Calculations on the cubic Au2HfZn (110) surface (space group Fm-3m) with r2SCAN+rVV10 yield an electron work function of 4.42 eV.
With r2SCAN+rVV10, we obtain for trigonal BrGaY (space group P-3m1) an E_form of -1.43 eV atom⁻¹.
With r2SCAN+rVV10, we obtain for trigonal AlClY (space group P-3m1) a sliding barrier ΔE_slide of 2.38 meV/Å² and a sliding barrier ΔE_slide (larger value if there are two inequivalent gaps) of 2.38 meV/Å².
With r2SCAN+rVV10, we obtain for orthorhombic B4MgOs3 (space group Cmcm) an E_form of -0.24 eV atom⁻¹.
With r²SCAN, we obtain for Heusler Au2InSc a net magnetization of 0.00 μB per atom.
With r2SCANh, we obtain for InGa15N16 (space group P3m1) a calculated E_gap of 2.83 eV.
With r²SCAN, we obtain for tetragonal Ge2Mg2Y (space group P4/mmm) an atomic volume of 20.9 Å³/atom.
Calculations on cubic ordered Ba0.0625Ca0.9375S (space group Im-3m) with r²SCAN yield a net magnetization of 0.00 μB per atom.
Calculations on interstitial S in zinc-blende InP (space group F-43m) with r2SCAN, against HSE06's band edges yield a donor ionisation energy (EC − ED) of 1.25 eV and a distance of the deepest charge transition level from the closer band edge of 0.10 eV.
Calculations on the cubic LiRuSc2 (111) surface (space group Fm-3m) with r²SCAN yield a surface energy per unit area of 1.27 J m⁻².
Calculations on beta-molybdenum diboride with r2SCAN+rVV10 yield an atomic volume of 9.1 Å³/atom. When MoB2 (P6/mmm) is measured, the volume is 8.27 Å³/atom (diffraction).
Calculations on P on Se's site in CdZn3Se4 (space group P-43m) with the study of a defect (r2SCAN, against HSE06's band edges, with one trapped carrier's self-interaction removed) yield a defect formation energy at mid-gap under the most favorable growth conditions of 0.63 eV.
With r²SCAN, we obtain for YTa3O9 (space group P21/m) an E_form of -3.32 eV atom⁻¹.
With r²SCAN, we obtain for the cubic HfSi31 (110) surface (space group I-43m) a valence band maximum below the vacuum level of 5.21 eV.
Calculations on the tetragonal Ga2LaMg2 (110) surface (space group P4/mmm) with r²SCAN yield an electron work function of 3.57 eV.
Calculations on AgMg26O27 (space group I4/mmm) with r²SCAN yield an atomic volume of 9.4 Å³/atom.
With r²SCAN, we obtain for the (110) surface of ScAu2Al (space group Fm-3m) a surface energy per unit area of 1.19 J m⁻².
Calculations on cubic As26Ga27N (space group F-43m) with r²SCAN yield a net magnetization of 0.00 μB per atom.
With r²SCAN, we obtain for the cubic In2LiRh (111) surface (space group Fm-3m) an electron work function of 3.59 eV.
With r2SCAN+rVV10, we obtain for D022 TaNi3 (space group I4/mmm) a mass density of 12.46 g cm⁻³, a formation energy with respect to competing phases of -74 meV/atom, an atomization energy per atom of 6.11 eV atom⁻¹ and a total DOS at the Fermi energy of 0.36 per eV per atom.
With the study of a defect (r2SCAN, against HSE06's band edges), we obtain for a C dopant on a N site in α-gallium mononitride a defect formation energy at mid-gap under the most favorable growth conditions of 2.03 eV.
With r²SCAN, we obtain for the (112) surface of Ca2MgIr2 (space group Immm) a surface energy per unit area of 1.00 J m⁻².
Calculations on cubic Ca15MnS16 (space group Im-3m) with r²SCAN yield a bulk modulus B of 63 GPa.
Calculations on hP12-tungsten diboride with r2SCAN+rVV10 yield an atomic volume of 9.1 Å³/atom. In experiments on WB2 (P63/mmc), the volume is 8.91 Å³/atom (diffraction).
With r2SCAN+rVV10, we obtain for cubic BSnTi3 (space group Pm-3m) a calculated E_gap of 0.00 eV.
With r²SCAN, we obtain for Rh on Zr's site in Zr2ON2 (space group C2/m) a FWHM of the defect emission band at 300 K of 0.48 eV and a Huang–Rhys parameter S of the defect center of 9.6.
With r²SCAN, we obtain for a Ni dopant on an Al site in wurtzite aluminium nitride (space group P63mc) a FWHM of the defect emission band at 300 K of 0.57 eV and a Huang–Rhys parameter S of the defect center of 7.3.
Calculations on the cubic Li2PbRh (111) surface (space group F-43m) with r2SCAN+rVV10 yield a surface energy per unit area of 0.93 J m⁻².
Calculations on trigonal AlBaGeH (space group P3m1) with HSE yield a calculated direct gap Eg^dir of 1.64 eV.
With r²SCAN, we obtain for cubic GeSi31 (space group I-43m) a bulk modulus B of 96 GPa.
Calculations on the tetragonal CaCo2Ge2 (001) surface (space group I4/mmm) (alternative termination, non-spin-polarized) with r2SCAN+rVV10 yield a surface energy per unit area of 1.40 J m⁻².
Calculations on zinc-blende GaAs (space group F-43m) with r²SCAN yield a net magnetization of 0.00 μB per atom.